Simulation summary

crystal	space group	system	observed	functional	remark	result
Cu2Pt7Ba3	R-3m, No. 166	neutral barium monovacancy (VBa) (20-fold site), 36-atom cell, chemical potentials of the pure elements	-	r2SCAN+SOC	doubtful: it includes the strain energy of another functional's geometry	formation energy E_f 3.80 eV
HfZr2TiS6O2	C2	-	-	r2SCAN meta-GGA	-	cell volume per atom 22.0 Å³ per atom
CoZr4	Ibam, No. 72	(010) surface, 12.6-Å-thick slab	-	N12	doubtful: it includes the strain energy of another functional's geometry	surface energy per unit area 1.63 J m-2
Ga2SrB2O7	R32, No. 155	germanium substituting for gallium (GeGa), 12.5% Ge substitution	-	r2SCAN meta-GGA	-	lattice parameter a 4.936 Å; c lattice constant 25.10 Å; average bond length at the dopant site (4 nearest neighbors) 1.892 Å; relative variation of the volume per atom 0.477 %
SrAl4O7	C2/c	Hg substituting for Al (site 1 of 2), 1 in 16	SrAl4O7 (C2/c): optical gap 5.11 eV (powder, doped with 15% Dy3+, combustion synthesis, UV absorption)	HSE06 hybrid DFT	-	computed largest Eg near the Fermi energy 3.727 eV; computed HOMO-LUMO energy gap ΔEHL 1.499 eV; total spin magnetic moment of the cell 1 Bohr magnetons; largest local magnetic moment (spin contribution) 0.231 Bohr magnetons
Al2Co3Ti5	P4/mmm, No. 123	(110) surface, 8.1-Å-thick slab	-	r2SCAN meta-GGA	doubtful	electron spin polarization in an energy window around EF 23.49 %; largest local magnetic moment (spin contribution) 1.461 Bohr magnetons
VLaO4	P2_1/c, No. 14	niobium substituting for vanadium (Nb_V), 1 in every 4 substituted	undoped VLaO4 (monoclinic monazite, P21/c): band gap 3.4 eV (powder, 300 K, diffuse reflectance)	HSE06 hybrid DFT	-	computed largest Eg near the Fermi energy 5.251 eV; computed HOMO-LUMO energy gap ΔEHL 5.251 eV
BiScS2	C2/c, No. 15	-	-	r2SCAN+SOC	-	computed band gap Eg 0.00 eV
Ga2In3PAs4	Cm, No. 8	neutral gallium antisite on the arsenic site (GaAs) (site 4 of 4), 30-atom cell, chemical potentials of the pure elements	-	HSE06 hybrid DFT	doubtful: it includes the strain energy of another functional's geometry	formation energy E_f 2.70 eV
NbGe	-	(001) film, about 10 Å thick	-	DFT (PBEsol)	-	lattice parameter a 5.100 Å; lattice parameter b 5.100 Å; mean distance to the closest neighbouring atom 2.632 Å; distance between the outermost atomic planes 8.472 Å
Sn2Ge3C	Cm	-	-	DFT (PBEsol)	-	B0 69 GPa
GaIn5P4Sb2	C222, No. 21	neutral indium monovacancy (VIn) (site 1 of 3), 24 atoms/cell	-	DFT (PBEsol)	doubtful: it relaxed to a cell whose proportions differ from the given one's by over 8%	computed HOMO-LUMO energy gap ΔEHL 0.000 eV
Ni2Co	P-3m1, No. 164	(0001) surface, 6.0-Å-thick slab	-	EAM (force field)	-	surface energy per unit area 1.80 J m-2
IrRuMo4Ta2	Pmmm, No. 47	-	-	DFT (PBEsol)	-	B0 281 GPa
Ti4HfC5	C2/m, No. 12	(100) surface, 8.9-Å-thick slab	-	r2SCAN meta-GGA	-	WF 3.97 eV
AuRb4I2Cl	P2/m, No. 10	sulfur substituting for chlorine (SCl), 1 in every 4 substituted	-	HSE06 hybrid DFT	-	computed largest Eg near the Fermi energy 2.366 eV; computed HOMO-LUMO energy gap ΔEHL 1.482 eV; total spin magnetic moment of the cell 1 Bohr magnetons; largest local magnetic moment (spin contribution) 0.893 Bohr magnetons
Bi2SnAu	Pmmn, No. 59	-	-	r2SCAN+SOC	doubtful: it includes the strain energy of another functional's geometry	heat of formation 0.05 eV per atom
Mg2Cd2S3Te	P3m1	-	-	HSE06 hybrid DFT	-	computed lowest direct band-gap energy E_dir 1.054 eV
Al2K2SeS3	P1, No. 1	-	-	MN12-SX	-	median energy of optical excitations 7.455 eV
WTi	Cmme, No. 67	-	-	DFT (PBEsol)	-	cell volume per atom 16.0 Å³ per atom
PrAu2In	Fm-3m	-	-	LDA+U	doubtful: the cells may be in different spin or electronic states, so their differences needn't come from the stated change	net magnetic moment μ 0.54 μB per atom
Sn4Ti6Hf	R-3m, No. 166	-	-	r2SCAN-L	-	density of electronic states g(E) within roughly 0.4 eV on either side of the Fermi level 1.036 states/eV per atom
AuMg2Ba	Cmcm, No. 63	(001) surface, 4.2-Å-thick slab	-	r2SCAN+SOC	-	WF 2.95 eV
Pb5Se2Te3	Immm, No. 71	(100) surface, 8.9-Å-thick slab	-	WC	doubtful: the cells may differ in a second way, such as a distortion that only some of them made, so their differences needn't come from the stated change	ionization potential (IP) 4.64 eV
Sn2NiAuBa	-	film with its surfaces parallel to the (100) planes, thickness ≈ 9 Å, indices referred to the ordered cell, In substituted for the outermost Sn	-	r2SCAN meta-GGA	-	computed band gap Eg 0.00 eV
TiTe2	R-3m, No. 166	neutral tellurium monovacancy (VTe), 36 atoms/cell	-	r2SCAN+D3(BJ)	-	density of electronic states g(E) within roughly 0.4 eV on either side of the Fermi level 0.497 states/eV per atom
In6Cu6La	C2/m, No. 12	tin substituting for indium (SnIn) (site 2 of 3), 1 in every 12 substituted	-	r2SCAN meta-GGA	-	energy of substitution 0.31 eV
Ga3Co2Ti3	P-62m, No. 189	(10-10) surface, 17.1-Å-thick slab	-	HSE06 hybrid DFT	doubtful: it includes the strain energy of another functional's geometry	surface energy per unit area 2.54 J m-2
V4GeSiN2	P-6m2, No. 187	(11-20) surface, 7.3-Å-thick slab	-	PET-OMat-S (machine-learned potential)	-	surface energy per unit area 1.91 J m-2
Pd4Sr2P3	I-4m2, No. 119	(100) surface, 6.3-Å-thick slab	-	HSE06 hybrid DFT	doubtful: it includes the strain energy of another functional's geometry	surface energy per unit area 1.10 J m-2
Si3CGe2	P3m1	Sn substituting for Ge (site 1 of 2), 1 in 8	-	DFT-LDA	-	density of electronic states g(E) within roughly 0.4 eV on either side of the Fermi level 0.152 states/eV per atom
Ga6As5N	P31m, No. 157	-	-	r2SCAN meta-GGA	-	heat of formation -0.40 eV per atom